| Formula | Symmetry | Case | Functional | Remark | Result | measured |
|---|---|---|---|---|---|---|
| Hf₂Te | P4/nmm | - | r²SCAN+rVV10 | - | mass density 10.99 g/cc; energy relative to competing phases 15 meV per atom; E_coh 5.87 eV atom⁻¹; Fermi-level density of states 0.58 per eV per atom | - |
| sodium tellurite | P2₁/c | - | r²SCAN+rVV10 | - | volume per atom 14 Å3/atom | volume 14.67 Å³/atom (diffraction) |
| low-temperature argyrodite Cu₈GeS₆ | - | - | DD-r²SCANH with spin-orbit coupling | - | theoretical band-gap energy 1.6 eV | - |
| 1T-hafnium diselenide | - | temperature: 300, carriers: electrons, doping: 19 | phonons at Γ and the response to a field (r²SCAN+D4) | - | static relative permittivity supplied to AMSET 31.4; effective polar-mode energy E_po 26 meV | - |
| Au₂CdGeTeSe₃ | Cm | - | r²SCAN+rVV10 | - | mass density 7.40 g/cc; energy relative to competing phases 147 meV per atom; E_coh 3.12 eV atom⁻¹ | - |
| Ag2CdGeTe3Se | Cm | - | DFT-HSE06 | - | theoretical E_g (direct) 0.61 eV | - |
| RbK2ScV2O8 | P-3m1 | - | DFT-r2SCAN | - | bulk modulus K 58 GPa | - |
| MnSr₈Ba₇O₁₆ | C2/m | - | DFT-r2SCAN | - | heat of formation -2.7 eV atom⁻¹ | - |
| Mn8Ge | Fmmm | (010) surface | RPBE | relaxed again into space group I4/mmm, with a volume 17% smaller than its try's | RPBE adsorption energy of H -0.57 eV; *OH adsorption energy ΔE from RPBE -1.02 eV; ΔE(*H) − ΔE(*OH) (GGA-RPBE) 0.45 eV | - |
| CaAs₃ | C2/m | - | DFT-HSE06 | - | theoretical E_g (direct) 0.49 eV; bandgap calculated with spin–orbit coupling (SOC) 0.12 eV; mass density 4.66 g/cc; energy relative to competing phases 32 meV per atom | CaAs3 (CaP3 type, P-1): density 4.78 g/cm³ (X-ray density, X-ray diffraction); CaAs3 (P-1): band gap 0.17 eV (roughly, at an unstated temperature, by magneto-infrared spectroscopy, on a single crystal) |
| CuCo₅Ti₆ | Immm | - | DFT-r2SCAN | - | elongation of the equilibrium crystal shape 1; flatness of the equilibrium crystal habit 1.01; average surface energy γ_avg of the Wulff particle 2.20 J/m2; formation energy at a particle size of 5 nm -0.096 eV atom⁻¹; Wulff crystal sphericity 0.92 | - |
| AlCr₃C₂ | P6̄m2 | - | DFT-r2SCAN | - | mass density 5.34 g/cc; energy relative to competing phases 69 meV per atom; E_coh 4.90 eV atom⁻¹; Fermi-level density of states 0.67 per eV per atom | - |
| V6O13 | C2 | - | DFT-HSE06 | - | theoretical band-gap energy 1.8 eV | V6O13 (phase not stated): band gap 0.12 eV (100 K, insulating phase, approximate, angle-integrated photoemission gap, soft X-ray photoemission) |
| TcPb₃₁Se₃₂ | I4/mmm | - | r²SCAN+rVV10 | - | mass density 8.18 g/cc; energy relative to competing phases 35 meV per atom; E_coh 3.59 eV atom⁻¹; Fermi-level density of states 0.00 per eV per atom | - |
| HgAgSbSe₂ | P2₁/m | - | r²SCAN+rVV10 | - | volume per atom 28 Å3/atom | - |
| SbSe₂ | C2/m | - | derived from HSE06, and from the study of doping limits (r²SCAN+rVV10, against HSE06's band edges) | - | energy span from the hole-doping limit to the electron-doping limit 1.06 eV | - |
| Al₅GaFe₆ | C2/m | (001) facet | DFT-r2SCAN | - | E_surf 1.9 J/m2 | - |
| TmPd2Si | Pnma | (101) surface | DFT-r2SCAN | - | E_surf 1.5 J/m2 | - |
| Nb₇Zr₈HfC₁₆ | P1̄ | - | DFT-r2SCAN | - | volume per atom 12 Å3/atom | - |
| BaYCuSe3 | Cmcm | - | r²SCAN+rVV10 | - | acceptor ionisation energy in the hydrogen-like model 58.8 meV; hydrogenic acceptor radius 8.6 angstrom; donor level depth E_C − E_D (hydrogenic model) 53.0 meV; donor Bohr radius 9.7 angstrom; effective static dielectric constant seen by a point charge 14.2 | - |
| CaMnGe2O6 | C2/c | - | DFT-r2SCAN | - | site magnetic moment (max.) 4.16 Bohr magnetons; volume magnetization μ_0M 0.00 T; energy change from FM to the most stable non-FM ordering -14 meV per magnetic atom | ordered moment 4.17 μB (for Mn, 2 K, neutron powder diffraction) |
| AsTeS2 | P1 | - | DFT-r2SCAN | - | magnetization M 0.0 μB/atom | - |
| Ag₂₄TeS₇F₈ | R3 | - | evGW0 from r²SCAN | - | evGW0 direct band gap 1.04 eV | - |
| SnCaN₂ | Pna2₁ | (100) facet | r²SCAN+rVV10 | - | VBM depth below vacuum 3.9 eV | - |